DD-RSH-CAM run on cubic perovskite rubidium zinc fluoride finished: computed smallest direct gap = 11.64 eV
DFT-PBEsol run on Cs4CuAg3Po4 (space group I-42m) finished: E_f = -0.4 eV atom⁻¹
r2SCAN+D3(BJ) run on cubic argon (Ar) (space group Pm-3n, #223) (remark: doubtful: two programs disagree under rVV10) finished: lowest optical phonon frequency at Γ (imaginary shown as negative) = 15.12 1/cm
DFT-r2SCAN run on orthorhombic SnAs3 (space group Pmm2, #25) finished: cell volume per atom = 23 Å3/atom
rev-vdW-DF2 run on orthorhombic cadmium orthostannate (Cd2SnO4) (space group Pbam, #55), biaxial ε∥ = +1.2%, (100) plane finished: computed smallest direct gap = 0.545 eV
LDA+SOC run on cubic NbMn4In (space group F-43m, #216) finished: magnetic moment = 1.1 μB per atom
DFT (LDA) run on 1T-hafnium disulphide, under 3 GPa finished: computed smallest direct gap = 1.301 eV
PET-OMAD-S (machine-learned potential) run on cubic K2NbBiO6 (space group Fm-3m, #225) finished: cell volume per atom = 14 Å3/atom
LAK run on cubic Ru2Si (space group Fm-3m, #225) finished: E_f = -0.2 eV atom⁻¹
DFT-r2SCAN run on trigonal Ti2N2S (space group P-3m1, #164) finished: electronic density of states near the Fermi level (within about 0.2 eV) = 0.033 states/eV per atom, Hill-averaged shear modulus GH = 86.49 GPa, E_VRH = 223.8 GPa, c11 = 297.6 GPa, c12 = 145.9 GPa, c13 = 111.9 GPa
DFT-PBEsol run on cubic Mn2CoGe (space group F-43m, #216), biaxial ε∥ = -2%, (001) plane finished: electronic density of states near the Fermi level (within about 0.2 eV) = 0.780 states/eV per atom, mean Fermi speed = 1.276 10⁵ m/s, DOS spin polarization near EF = 93.49 %, maximum site-projected spin moment = 2.574 μ_B, strain-induced change in total energy = 5.017 meV/atom, mean in-plane stress (negative in compression) = -3.709 GPa
PET-MAD-S 1.6 (machine-learned potential) run on α-Zn2V2O7 (space group C2/c), +1.5% shear strain between [010] and [100] finished: strain-induced change in total energy = 0.237 meV/atom, stress in shear = 0.376 GPa
PET-OMat-S (machine-learned potential) run on tetragonal Pb2Fe2OS2F2 (space group I4/mmm, #139) finished: cell volume per atom = 17 Å3/atom
DFT (LDA) run on trigonal NaPbIrH6 (space group P3m1, #156) finished: cell volume per atom = 11 Å3/atom
PBEsol+SOC run on cubic FrCsPb2F6 (space group Fm-3m, #225) finished: hole eff. mass (directional harmonic avg.) = 0.314 m_0
r2SCAN+D3(BJ) run on TaTe2H (space group R3m) finished: cell volume per atom = 20 Å3/atom
SCAN run on V6RhPd (space group Pm-3) finished: electronic density of states near the Fermi level (within about 0.2 eV) = 1.083 states/eV per atom
DFT-r2SCAN run on tetragonal Ca4GeTe5 (space group I4, #79) finished: E_f = -1.5 eV atom⁻¹
DFT-HSE06 run on monoclinic MnNi5 (space group P2/m, #10) finished: computed energy gap = 0.0 eV
MACE-MPA-0 (machine-learned potential) run on cubic PdZnAs (space group F-43m, #216) finished: highest Γ-point phonon frequency of the simulation cell = 167.2 1/cm
SevenNet-0 (machine-learned potential) run on trigonal BaZrAs2O8 (space group P-3, #147) finished: lowest optical phonon frequency at Γ (imaginary shown as negative) = 38.78 1/cm
r2SCAN+SOC run on orthorhombic TiHf3B4 (space group Pmm2, #25) finished: cell volume per atom = 12 Å3/atom
PET-OMat-S (machine-learned potential) run on trigonal YZr2N3 (space group P-3m1, #164) finished: c44 = 154.9 GPa, Poisson's ratio (Voigt–Reuss–Hill average) = 0.222, polycrystalline longitudinal elastic wave velocity vl = 7.596 km/s, shear sound speed (polycrystalline) = 4.542 km/s, θD from the mean sound velocity = 639.1 K
DFT-r2SCAN run on Zr2Se (space group P63/mmc) (remark: without LO-TO splitting) finished: top zone-centre optical mode = 243 1/cm
PET-OMat-S (machine-learned potential) run on hexagonal CaCu2Al (space group P6_3/mmc, #194) finished: E_f = -0.3 eV atom⁻¹
DFT-PBEsol run on ZnSnAs2 (space group R3m) finished: computed energy gap = 0.0 eV [observed: ZnSnAs2 (sphalerite): band gap 0.7 eV (298 K, high-temperature form, approximate)]
DFT (LDA) run on trigonal lithium indium sulfide (LiInS2) (space group P3m1, #156) (remark: doubtful) finished: effective mass of electrons = 0.56 m_0
r2SCAN+SOC run on cubic magnesium silver antimonide (MgAgSb) (space group F-43m, #216) finished: cell volume per atom = 23 Å3/atom [observed: MgAgSb (I-4c2): volume 22.27 Å³/atom (diffraction)]
PET-OMat-S (machine-learned potential) run on trigonal CuPdAu7 (space group P312, #149) finished: cell volume per atom = 17 Å3/atom
vdW-DF-C09 run on hexagonal boron iodide (BI3) (space group P6_3/m, #176), under 8 GPa (remark: without LO-TO splitting) finished: top zone-centre optical mode = 715 1/cm
M06-SX run on cubic MgHg3Se4 (space group Pm-3m, #221) finished: computed energy gap = 0.0 eV
DFT-PBEsol run on Sr2AlNbO6 (space group I4/m) (remark: doubtful) finished: Hill-averaged shear modulus GH = 99.78 GPa, E_VRH = 252.5 GPa, c44 = 93.22 GPa, Poisson's ratio (Voigt–Reuss–Hill average) = 0.266, polycrystalline longitudinal elastic wave velocity vl = 7.509 km/s, shear sound speed (polycrystalline) = 4.243 km/s